First-principles data

cubic SnBaO₃ in Pm3̄m was studied in LDA, where its longitudinal velocity of sound equals 6.40 km/s, its shear-wave speed equals 3.74 km/s and its characteristic Debye temperature Θ equals 517 K. Experiment gives it a longitudinal speed of sound of 6373 m/s (cubic, ceramic, ultrasonic pulse-echo), a transverse speed of sound of 3814 m/s (cubic, ceramic, about 95% dense, ultrasonic pulse-echo) and a Debye temperature of 497 K (single crystal, calorimetric, flux-grown, undoped).
Within r2SCAN, SnMn₃ in P6₃/mmc is found to have a longitudinal velocity of sound of 4.24 km/s, a shear-wave speed of 2.43 km/s and a characteristic Debye temperature Θ of 315 K.
Within BEEF-vdW, hcp Zn in P6₃/mmc is found to have a longitudinal velocity of sound of 3.72 km/s, a shear-wave speed of 2.19 km/s and a characteristic Debye temperature Θ of 269 K. Measurements on it find a longitudinal speed of sound of 4.21 km/s (298 K), a transverse speed of sound of 2410 m/s (from measured elastic properties) and a Debye temperature of 235 K (approximate value).
Within BLYP, Ni₂LuB₂C in I4/mmm is found to have a longitudinal velocity of sound of 5.65 km/s, a shear-wave speed of 2.88 km/s and a characteristic Debye temperature Θ of 427 K. Measurements on it find a Debye temperature of 409 K (single crystal, 77 K, from elastic constants, from ultrasonic single-crystal elastic constants).
orthorhombic I was studied in MS2, where its longitudinal velocity of sound equals 1.74 km/s, its shear-wave speed equals 1.06 km/s and its characteristic Debye temperature Θ equals 80.1 K. In experiments on I (Cmce), the Debye temperature is 105 K (from measurements near half the Debye temperature).
PtAs₂ in Pa3̄ was studied in vdW-DF3-opt2, where its longitudinal velocity of sound equals 4.97 km/s, its shear-wave speed equals 2.88 km/s and its characteristic Debye temperature Θ equals 359 K. Measurements on PtAs2 (Pa-3) find a Debye temperature of 325 K (approximate).
FeSi-type GaPd was studied in revPBE, where its longitudinal velocity of sound equals 4.41 km/s, its shear-wave speed equals 2.26 km/s and its characteristic Debye temperature Θ equals 302 K.
villiaumite (NaF) was studied in revPBE+D3, where its longitudinal velocity of sound equals 5.65 km/s, its shear-wave speed equals 3.38 km/s and its characteristic Debye temperature Θ equals 474 K. As measured, NaF (Fm-3m) has a longitudinal speed of sound of 5.66 km/s (rock salt, polycrystal), a transverse speed of sound of 3.323 km/s (NaCl structure, polycrystal, derived from elastic constants and density, VRH average) and a Debye temperature of 492 K (NaCl structure, from elastic constants, near 0 K).
CoSb₃ skutterudite was studied in PBE+U, where its longitudinal velocity of sound equals 4.62 km/s, its shear-wave speed equals 2.77 km/s and its characteristic Debye temperature Θ equals 317 K. As measured, CoSb3 (Im-3) has a longitudinal speed of sound of 4.59 km/s, a transverse speed of sound of 2.83 km/s (skutterudite, 298 K, 99% dense) and a Debye temperature of 307 K (skutterudite).
Within optB88-vdW, NaCl-type NaBr is found to have a longitudinal velocity of sound of 3.53 km/s, a shear-wave speed of 2.04 km/s and a characteristic Debye temperature Θ of 224 K. Experiment gives it a longitudinal speed of sound of 3.28 km/s (at 298 K), a transverse speed of sound of 1.912 km/s (NaCl structure, polycrystal, derived from elastic constants and density, VRH average) and a Debye temperature of 224 K (NaCl structure, from elastic constants, near 0 K).
face-centered cubic Au was studied in revPBE+D3, where its longitudinal velocity of sound equals 3.30 km/s, its shear-wave speed equals 1.23 km/s and its characteristic Debye temperature Θ equals 160 K. In the lab, it shows a longitudinal speed of sound of 3.24 km/s (approximate), a transverse speed of sound of 1.2 km/s (polycrystal, 295 K) and a Debye temperature of 164 K (calorimetric).
Within vdW-DF2, CoLuC₂ in Amm2 is found to have a longitudinal velocity of sound of 5.42 km/s, a shear-wave speed of 3.04 km/s and a characteristic Debye temperature Θ of 432 K. Experimentally, it has a Debye temperature of 444 K (orthorhombic CeNiC2-type, calorimetric, low temperature specific heat).